Q: What does DFT (PBE) give for AlB2 [R3m]?
A: The calculated density is 2.86 g cm⁻³, the E_hull (compound itself excluded from the hull) is 79 meV per atom, the cohesive energy (E_coh) is 5.28 eV/atom and the DOS(EF) is 0.15 per eV per atom.
Measurements on AlB2 (P6/mmm) find a density of 3.16 g/cm³.

Q: What does DFT (r2SCAN) give for N1 P1 Ta1 V2 [Cmcm]?
A: The calculated energy band gap is 0.0 eV.

Q: What does DFT (r2SCAN) give for Be2 Co1 Ti1 [I4/mmm]?
A: The net spin moment is 0.0 μB per atom.

Q: What does DFT (PBE) give for CaMn2As2 [P-3m1]?
A: The largest site-resolved magnetic moment is 3.48 μ_B, the magnetization is 0.00 T, the magnitude of the spin polarization at the Fermi level is 0.0 % and the energy by which FM order is favored over the best competing order is -278.8 meV per magnetic atom.

Q: What does DFT (r2SCAN) give for P1 S1 U2 [R-3m]?
A: The formation enthalpy is -1.6 eV/atom.

Q: What does DFT (r2SCAN) give for As2 Pr1 Rh2 [P4/nmm] (remark: 4f moments left out)?
A: The net spin moment is 0.0 μB per atom.

Task: estimate the DFT (r2SCAN) result for Er2 Re1 Si3 Ti2 [I4/m].
Answer: formation enthalpy -0.6 eV/atom

Q: What does r²SCANh give for Al1 S3 Si1 [C2/m]?
A: The net spin moment is 0.0 μB per atom.

Q: What does DFT (r2SCAN) give for Cr1 K1 N2 Na1 [P-1]?
A: The net spin moment is 0.0 μB per atom.

Task: estimate the PBEsol+DMFT at 600 K, paramagnetic result for hexagonal nickel monoselenide (double counting: following, kelvin: 600).
Answer: DMFT-calculated electronic gap of the paramagnet 0.0 eV, m*/m_band (DMFT) 1.5, Sommerfeld parameter γ per f.u. in dynamical mean-field theory (DMFT) 4.8 mJ/(mol K²), largest long-lived local moment of the paramagnet along a single axis from dynamical mean-field theory 0.2 μ_B and largest single-axis instantaneous local moment from dynamical mean-field theory 1.06 μ_B

Q: What does r²SCAN+rVV10 give for ReOCl3 [C2/m]?
A: The shear modulus of elasticity is 23 GPa and the tensile modulus is 56 GPa.

Task: estimate the DFT (r2SCAN) result for Ga2 Sr1 Te4 [Cccm].
Answer: calculated density 5.18 g cm⁻³, E_hull (compound itself excluded from the hull) -20 meV per atom and cohesive energy (E_coh) 3.26 eV/atom

Task: estimate the DFT (PBE) result for C2 Ti1 W1 [R-3m].
Answer: shear modulus of elasticity 216 GPa and tensile modulus 527 GPa

Q: What does DFT (r2SCAN) give for monoclinic sodium metathioantimonite [C2/c]?
A: The average volume per atom is 24 Å^3/atom.
As measured, NaSbS2 (P-1) has a volume of 23.95 Å³/atom (diffraction).

Task: estimate the DFT (r2SCAN) result for MnNiCuAl [F-43m].
Answer: calculated density 6.84 g cm⁻³, E_hull (compound itself excluded from the hull) 29 meV per atom, cohesive energy (E_coh) 4.19 eV/atom and DOS(EF) 0.43 per eV per atom

Q: What does r²SCAN+rVV10 give for C1 Ca1 La3 [R-3m]?
A: The average volume per atom is 32 Å^3/atom.